crystal	symmetry	system	method	remark	average volume per atom [Å3/atom]	measured
hexagonal-diamond Ge	P63/mmc	started as lonsdaleite	r2SCAN-L	-	23.5	Ge (Fd-3m): volume = 22.63 Å³/atom (diffraction)
full-Heusler GaMnCo₂	-	(111) plane strained biaxially by +2%	HSE06	doubtful	14.0	-
PtRu₂Nb	#123	-	TM	-	14.7	-
SiC	#44	(001) plane strained biaxially by +3%	GFN1-xTB (tight binding)	-	12.6	unstrained SiC (R3m): volume = 10.35 Å³/atom (diffraction)
In₃V₂Nb	#12	-	HSE06	-	17.9	-
hexagonal AlPdY	#189	-	GGA-PBEsol	-	19.4	-
Pd₂Si₃	#194	-	GGA-PBEsol	-	15.6	-
Bi2Se3	R-3c	-	GGA-PBEsol	-	30.8	Bi2Se3 (R-3m): volume = 28.38 Å³/atom (diffraction)